Computed values

## moganite (silica), substitutional Zn on the Si site (site 2 of 2), substitution level 1/18
DFT (r2SCAN) results
a-axis lattice constant: 13.89 angstrom
b-axis lattice constant: 4.915 angstrom
cell length c: 8.729 angstrom
average distance from the impurity site to the 4 nearest atoms: 1.849 angstrom
relative change in volume per atom: 1.677 %

## Cu2CoSnS4 [I-42m], Mn substituting for Cu, 1 in 8
DFT (r2SCAN) results
a-axis lattice constant: 5.392 angstrom
cell length c: 10.80 angstrom
average distance from the impurity site to the 4 nearest atoms: 2.395 angstrom
relative change in volume per atom: 1.524 %

## ζ′-Au₅Sn
DFT-PBEsol results
a-axis lattice constant: 5.080 angstrom
cell length c: 14.40 angstrom
calculated density: 17.09 g/cm^3
average distance from each atom to its closest neighbor: 2.896 angstrom
minimum atomic pair distance r_min: 2.881 angstrom
lab value: a = 5.092, c = 14.333 Å (diffraction), density = 17.08 g/cm³ (ζ', hcp)

## Pt₂Co₂SiGe [P4mm], substitutional Ni on the Co site, 6.25% Ni-doped
DFT (r2SCAN) results
a-axis lattice constant: 3.588 angstrom
cell length c: 6.138 angstrom
average distance from the impurity site to the 12 nearest atoms: 2.576 angstrom
relative change in volume per atom: -0.033 %

## SrTiIr [P4/nmm]
DFT (r2SCAN) results
a-axis lattice constant: 4.272 angstrom
cell length c: 8.465 angstrom

## Sr₃In₂P₄ [Pnnm]
hybrid DFT (HSE06) results
a-axis lattice constant: 6.940 angstrom
b-axis lattice constant: 16.30 angstrom
cell length c: 4.294 angstrom
lab value: a = 6.828 Å (crystal structure determination, on the paper's own axes)

## NdTeCl [P4/nmm]
DFT-PBEsol results
a-axis lattice constant: 4.408 angstrom
cell length c: 8.047 angstrom
calculated density: 6.526 g/cm^3
average distance from each atom to its closest neighbor: 3.012 angstrom
mean separation ⟨d⟩ between neodymium and its 9 closest neighbors: 3.110 angstrom

## BaSr₂Ti₃O₉ [P4/mmm]
DFT (r2SCAN) results
a-axis lattice constant: 3.942 angstrom
cell length c: 11.82 angstrom

## Ca₃Ir₂Zn₃ [Cmcm]
DFT (r2SCAN) results
a-axis lattice constant: 4.318 angstrom
b-axis lattice constant: 10.34 angstrom
cell length c: 15.24 angstrom
calculated density: 6.842 g/cm^3
average distance from each atom to its closest neighbor: 2.674 angstrom
minimum atomic pair distance r_min: 2.457 angstrom

## ordered ZnS₀.₇₅Te₀.₂₅ [Cm]
hybrid DFT (HSE06) results
a-axis lattice constant: 26.02 angstrom
b-axis lattice constant: 3.967 angstrom
cell length c: 6.860 angstrom

## TlPbBr₃ [Cmcm], substitutional Se on the Br site (2-fold site), substitution level 1/18
hybrid DFT (HSE06) results
a-axis lattice constant: 4.440 angstrom
b-axis lattice constant: 14.62 angstrom
cell length c: 11.17 angstrom
average distance from the impurity site to the 2 nearest atoms: 2.997 angstrom
relative change in volume per atom: 0.070 %

## TaVPt₆ [P4/mmm], substitutional Hf on the vanadium site, substitution level 1/4
DFT (r2SCAN) results
a-axis lattice constant: 3.960 angstrom
cell length c: 7.898 angstrom
average distance from the impurity site to the 12 nearest atoms: 2.820 angstrom
relative change in volume per atom: 0.987 %

## Hf4In2BN [P-3m1]
DFT (r2SCAN) results
a-axis lattice constant: 3.345 angstrom
cell length c: 14.72 angstrom
calculated density: 11.27 g/cm^3
average distance from each atom to its closest neighbor: 2.490 angstrom
minimum atomic pair distance r_min: 2.266 angstrom

## Ga₇P₄As₃ [Cm], substitutional Ge on the As site (site 2 of 3), substitution level 1/9
DFT (r2SCAN) results
a-axis lattice constant: 6.785 angstrom
b-axis lattice constant: 3.919 angstrom
cell length c: 22.52 angstrom
average distance from the impurity site to the 4 nearest atoms: 2.403 angstrom
relative change in volume per atom: 0.049 %

## ordered K₀.₂Na₀.₈I [I4/mmm]
DFT (r2SCAN) results
a-axis lattice constant: 4.686 angstrom
cell length c: 32.78 angstrom
calculated density: 3.532 g/cm^3
average distance from each atom to its closest neighbor: 3.212 angstrom
minimum atomic pair distance r_min: 3.172 angstrom

## MgLa4Ag2Cu [C2/m]
DFT (r2SCAN) results
a-axis lattice constant: 9.376 angstrom
b-axis lattice constant: 5.401 angstrom
cell length c: 9.276 angstrom
calculated density: 6.456 g/cm^3
average distance from each atom to its closest neighbor: 3.147 angstrom
mean separation ⟨d⟩ between copper and its 8 closest neighbors: 3.173 angstrom